HSE06 run on Na3AgO [Pm-3m] finished: calculated band gap = 0.5 eV
HSE06+D3 run on SrHBr [P4/nmm] finished: calculated band gap = 4.7 eV
HSE06 run on PtI3Cl [P-1] finished: calculated band gap = 1.0 eV
r²SCAN run on YNb2Si2 [I4/mmm] finished: calculated band gap = 0.0 eV
r2SCAN+U run on LiCo2O4 [I41/amd] finished: calculated band gap = 1.6 eV
DD-RSH-CAM with spin-orbit coupling run on Ca2ZnN2 [I4/mmm] finished: calculated band gap = 2.1 eV; vs lab value: optical gap 1.6 eV (roughly, an indirect gap, at 300 K, by diffuse reflectance, on a polycrystal)
GW (G0W0@r2SCAN) run on KLiS [P4/nmm] finished: calculated band gap = 5.2 eV
HSE06 run on Ir2SbS3 [P21] finished: calculated band gap = 0.0 eV
PBE run on PbI2 [P-62m] finished: calculated band gap = 1.4 eV; vs lab value: PbI2 (P-3m1): band gap 2.32 eV (298 K, direct)
r²SCAN run on CoPt2Se4 [Fd-3m] finished: calculated band gap = 0.0 eV
GW (G0W0@r2SCAN) run on PON [I-4m2], start: r²SCAN finished: calculated band gap = 7.8 eV
HSE06 run on LiBr [P63/mmc] finished: calculated band gap = 6.2 eV; vs lab value: LiBr (Fm-3m): band gap 7.6 eV